Simulation summary

[HSE06] Ga2O3 in P6_3/mmc, No. 194, neutral Ar_i center, periodic cell with 40 atoms: calculated largest energy gap near the Fermi level = 3.065 eV, calculated energy gap between occupied and unoccupied states = 3.065 eV; vs experiment: undoped Ga2O3 (C2/m): band gap = 4.7 eV (approximate value)
[HSE06+D3(BJ)] WV3Se8 in Cm, No. 8: highest spin magnetic moment among all atomic sites = 1.401 μB
[MACE-MPA-0 (machine-learned potential)] Mn5Ga6 in Immm: volume per atom = 14.4 A^3/atom
[HSE06] PbGeTeO6 in P312, No. 149: volume per atom = 13.7 A^3/atom
[PBEsol] Ca2Pd in P-62m, No. 189: volume per atom = 25.9 A^3/atom
[r²SCAN] Ni6SbTe2(100) in I4mm, No. 107, 5.6 Å thick layer (remark: doubtful: the cells may differ in a second way, such as a distortion that only some of them made, so their differences needn't come from the stated change): work function Φ = 4.60 eV
[r2SCAN+rVV10] FeAs2O in Pmc2_1, No. 26, neutral Cu_i center, periodic cell with 32 atoms: maximum host-atom displacement = 0.257 Å
[PBEsol+SOC] Mg4SnSiO8 in P3m1, No. 156, neutral V_Mg center (site 2 of 2), periodic cell with 42 atoms: total spin magnetic moment of the cell = 2 μB, highest spin magnetic moment among all atomic sites = 0.382 μB, largest magnitude of the atomic orbital moment μL = 0.004 μB
[SG4] Pt3SeTe5 in P31m, No. 157: mean density of states in a window of roughly ±0.2 eV centred on EF = 0.387 states/eV per atom
[vdW-DF3-opt2] GeSi3C in R3m, No. 160, Al_Si center (site 3 of 6), sublattice concentration 1/18: mean density of states in a window of roughly ±0.4 eV centred on EF = 0.140 states/eV per atom
[PBEsol] Cd3HgZn2S6 in P3m1, No. 156, Te_S center (site 5 of 6), sublattice concentration 1/18: energy of substitution = 0.50 eV
[HSE06] NbFeNiGa in I-4m2, No. 119: calculated band gap = 0.00 eV
[HSEsol] CaTlSbCl6 in P312, (11-20) surface, 10.5 Å film: calculated band gap = 3.93 eV
[r²SCAN] RbHS(100) in Cmcm, No. 63, 12.2 Å thick layer: CBM depth below vacuum = 0.98 eV
[r²SCAN] La3ScO6 in R-3, No. 148, neutral V_O center (next to 1 Sc), 40-atom cell, chemical potentials of the pure elements: defect formation enthalpy ΔHf = 6.96 eV
[HSE06] Si2CGe(100) in Fmm2, No. 42, 3.5 Å thick layer: calculated band gap = 0.70 eV
[PET-OMat-S (machine-learned potential)] BaPt2GeBi(010) in P2_1/m, No. 11, 7.0 Å thick layer: γ_surf = 0.55 J/m²
[PBEsol] MnAl5 in P6_322, No. 182, neutral V_Mn center, periodic cell with 36 atoms: mean radial displacement of the defect's first coordination shell (positive outward) = 0.015 Å, maximum host-atom displacement = 0.043 Å
[BEEF-vdW] CaNi4Ga8 in C2/m, No. 12, Pt_Ni center, sublattice concentration 1/8 (remark: doubtful: it includes the strain energy of another functional's geometry): energy of substitution = -0.42 eV
[LDA] ordered Si0.5Ge2.5C2 in Cm, No. 8: mean density of states in a window of roughly ±0.4 eV centred on EF = 0.089 states/eV per atom, energy relative to the composition-weighted average of Ge3C2 and Si3C2 in their Imm2 forms = -27.49 meV per atom
[PBEsol] UCuSb2(101) in P4/nmm, No. 129, 7.8 Å thick layer: work function Φ = 4.37 eV
[PBEsol] Lu2O3 in R-3c, (0001) surface, 7.4 Å film: calculated lowest direct band-gap energy E_dir = 2.384 eV; vs experiment: bulk Lu2O3 (Ia-3): band gap = 5.79 eV (optical spectra)
[HSE06] YbAl2Ge2 in P-3m1, No. 164, neutral Al_Yb center, periodic cell with 30 atoms: mean density of states in a window of roughly ±0.4 eV centred on EF = 0.154 states/eV per atom
[PET-OMAD-S (machine-learned potential)] Zr2Sb(100) in I4/mmm, No. 139, 8.2 Å thick layer: γ_surf = 1.56 J/m²